First-principles data

formula; symmetry; case; method; V/N [Å^3/atom]; experiment
Fr4Na4Te3Se; I4mm; +2% strain applied along the [110] axis; GGA-PBEsol; 38.9; -
ZnSe (zinc selenide); P3m1; -; GGA-PBEsol; 22.4; ZnSe (F-43m): volume 22.76 Å³/atom (diffraction)
SiS2 (silicon disulfide); Pnnm; -; MS1; 17.4; SiS2 (I-42d): volume 21.34 Å³/atom (diffraction)
Sn4Ge7Si; P3m1; -; r2SCAN meta-GGA; 26.5; -
AlSiS; R-3m; -; rev-vdW-DF2; 21.6; -
NiRhAl2; I-4m2; -; HSEsol; 12.5; -
TaSiC2; P63mc; -; PET-OMAD-S (machine-learned potential); 12.2; -
Mg2BeO3; Cc; -; GGA-PBEsol; 10.0; -
BaPtInSn2; Imm2; under biaxial strain of +0.8% in the (001) plane; SG4; 26.4; -
BaPdZn2; R-3m; -; r2SCAN+SOC; 24.1; -
CaZrPbO5; P-1; +2.4% strain applied along the [100] axis; r2SCAN+rVV10; 14.1; -
AuCu3In2; Amm2; -; GGA-PBEsol; 15.6; -
HfZrZnIn; I4/mmm; -; r2SCAN meta-GGA; 19.8; -
SrSnHgO2Cl2; Cm; -; GGA-PBEsol; 20.9; -
SrAl2; Imma; -; SevenNet-0 (machine-learned potential); 25.2; -
RuGe; Pm-3m; -; rev-vdW-DF2; 14.1; -